At the r2SCAN+D3(BJ) level, a nanosheet of HfZr2S3Te3 in P1 (2-layer slab) shows an E_vac − E_VBM of 5.1 eV.
When LaGaO3 (Pnma) is measured, the band gap is 4.4 eV. According to GW (G0W0@PBE), orthorhombic perovskite LaGaO3 has a computed largest gap near EF of 5.277 eV and a computed ε(lowest unoccupied) − ε(highest occupied) of 5.277 eV.
According to HSE06+D3(BJ), Au in R-3m has an electronic density of states near the Fermi level (within about 0.4 eV) of 0.224 states/eV per atom.
According to r2SCAN meta-GGA, AuSnSb2 in I-42d has an enthalpy of formation of 0.0 eV per atom.